First-principles data

At the r2SCAN meta-GGA level, TaO (R-3m) (at 16 GPa) shows a volume of 10 Å³/atom. Experiment gives TaO (Fm-3m) at ambient pressure a volume of 10.50 Å³/atom (diffraction).
According to DFT-LDA, HfTiMoCu (P4mm) has a density of states within about 0.2 eV of the Fermi level of 0.918 states/eV per atom and a mean Fermi velocity of 3.447 10⁵ m/s.
At the PBEsol+D3(BJ) level, MgSb4O8 (P-1) shows a mean electron mass of 1.25 m_e.
According to SevenNet-0 (machine-learned potential), theta-Al2O3 (C2/m) has a volume of 10 Å³/atom. As measured, Al2O3 (C2/m) has a volume of 9.37 Å³/atom (diffraction).
At the MACE-MPA-0+D3(BJ) (machine-learned potential) level, Sr2SnO4 (Cmce) (-3% biaxial strain in the (100) plane, other dimensions held) (remark: without LO-TO splitting) shows a top optical phonon of 814 cm-1.
At the HSE12 level, Y3Sc2GaN6 (P4/mmm) shows a theoretical band gap of 1.5 eV.
According to LDA (VWN), TiSiO4 (P2/c) has a theoretical band gap of 2.3 eV.
According to PET-OMat-S (machine-learned potential), MgBe2Sb2 (P-3m1) (remark: without LO-TO splitting) has a top optical phonon of 407 cm-1.
According to SCAN, CuCd2InS4 (I-42m) (remark: doubtful: it includes the strain energy of another functional's geometry) has an energy of formation of -0.7 eV/atom.
At the PET-OMat-S (machine-learned potential) level, Nb2N (R-3m) (at 8 GPa) shows a lowest optical phonon at the zone centre (negative if imaginary) of 143.9 cm⁻¹.
According to DFT-LDA, SnGe (P-3m1) has a density of states within about 0.2 eV of the Fermi level of 0.232 states/eV per atom and a mean Fermi velocity of 4.645 10⁵ m/s.
According to WC, TiNbCu2Si4 (P4mm) has a density of states within about 0.2 eV of the Fermi level of 0.229 states/eV per atom.
At the HSE06 hybrid DFT level, Ta3Pd2 (I4/mmm) (-1% biaxial strain in the (001) plane) shows a lowest optical phonon at the zone centre (negative if imaginary) of 104.2 cm⁻¹.
At the DFT (PBEsol) level, Ru2Cu2Zn3Cd (Fmmm) (+2% biaxial strain in the (001) plane, other dimensions held) (remark: without LO-TO splitting) shows a top optical phonon of 268 cm-1.
At the DFT (PBEsol) level, SrAl2Ge2O8 (P-3) (remark: doubtful: two programs disagree under PBEsol) shows a mean lattice thermal conductivity at 300 K of 3.107 W/(m K), a lattice thermal conductivity across the c axis at 300 K of 3.317 W/(m K), a lattice thermal conductivity along the c axis at 300 K of 2.685 W/(m K) and a mean lattice thermal conductivity at 300 K with a single isotope of each element of 3.118 W/(m K).
At the MACE-MPA-0 (machine-learned potential) level, Fe3Pd2 (I4/mmm) shows a highest zone-centre vibration of the computed cell of 229.7 cm⁻¹.
At the HSE06 hybrid DFT level, Ca9Te2Se (C2/m) shows an energy of formation of -0.9 eV/atom.
At the HSE06 hybrid DFT level, Zn8S6TeSe (Pm) shows a theoretical smallest direct gap of 2.804 eV and a hole mass (harmonic mean over directions) of 0.472 m_e.
According to r2SCAN meta-GGA, Rb2NiF6 (Fm-3m) (on the lattice of Cs2NiF6) has a mean distance to the nearest neighbour of 2.097 Å and a mean distance from the Rb site to its 12 nearest neighbours of 3.167 Å.
At the DFT (PBEsol) level, LiHgBiF6 (P3) shows a volume of 12 Å³/atom.
According to DFT-LDA, Ca2Ge4AsP3 (Pm) has a density of states within about 0.2 eV of the Fermi level of 0.074 states/eV per atom.
At the r2SCAN meta-GGA level, TaTi2CN2 (Cm) shows a mean distance from the Ti site to its 6 nearest neighbours of 2.190 Å.
At the DFT (PBEsol) level, Hf2ScN (P63/mmc) shows a volume of 17 Å³/atom.
According to DFT (PBEsol), Ga2Al2P3Sb (C2) (at 3 GPa) has a volume of 21 Å³/atom.